First-principles data

Formula	Symmetry	Case	Method	Remark	Result	measured
triclinic YInAl10N12	P-1	-	LAK	-	enthalpy of mixing ΔH_mix from the C2/m end members YAl5N6 and InAl5N6 -4.035 meV per atom	-
3R-tantalum disulphide	-	atomically thin sheet, 1 layer	WC	-	density of states N(E) averaged over approximately E_F ± 0.2 eV 0.747 states/eV per atom	-
orthorhombic WMoSe2Te2	Pmn21	atomically thin sheet, 2 layers	PBE+D3(BJ)	-	average distance from each atom to its closest neighbor 2.615 angstrom; thickness t measured between outermost atomic centres 10.79 angstrom; average spacing between adjacent layers 6.828 angstrom	-
rhombohedral InSbSeTe2	R3m	atomically thin sheet, 3 layers	PBE+D3(BJ)	doubtful: the k-mesh, or the interpolation on it, may be too coarse	work function Φ 5.3 eV	-
marcasite iron ditelluride	-	(001)-oriented surface, 9.7 Å film	PBE	doubtful	average distance from each atom to its closest neighbor 2.467 angstrom; film thickness measured between the outermost atomic centers 7.875 angstrom; separation of the closest pair of atoms 2.404 angstrom	-
monoclinic GeHf3Si2N8	Pm	-	PBEsol	-	average volume per atom 14 Å3/atom	-
Zr2PtCu	-	slab cut parallel to the (110) plane, about 9 Å thick	PBEsol	-	lattice parameter a 4.682 angstrom; lattice parameter b 6.379 angstrom; average distance from each atom to its closest neighbor 2.705 angstrom; thickness t measured between outermost atomic centres 7.233 angstrom	-
cubic Ba2ZrTiO6	Fm-3m	-	PET-OMAD-S (machine-learned potential)	-	modulus of rigidity (Hill average) 98.89 GPa; E_Hill 246.1 GPa; enthalpy of mixing ΔH_mix from the Pm-3m end members BaZrO3 and BaTiO3 -4.181 meV per atom; Hill-averaged Poisson ratio 0.244; v_L (polycrystal) 6.834 km/s; shear sound speed (polycrystalline) 3.976 km/s	-
monoclinic Ti5CN4	C2/m	neutral Ti-site vacancy (VTi) (next to 6 N), 30-atom cell, from the pure elements	r²SCAN	-	defect formation enthalpy ΔH_f 3.4 eV	-
ε-Fe3Ge	-	-	PBE	-	magnetization M 1.5 Bohr magnetons per atom	saturation moment per atom 1.65 μB (hexagonal D0_19 (ε), 0 K)
c-boron nitride	-	(110)-oriented surface, 3.8 Å film	HSE06@PBE	-	theoretical lowest direct bandgap 2.142 eV	BN (hexagonal layered, P63/mmc): smallest direct gap 6.36 eV (film, 300 K, photocurrent excitation spectroscopy)
monoclinic ZrSnS4	P2/m	atomically thin sheet, 2 layers	HSE06	-	ionisation energy 7.2 eV	-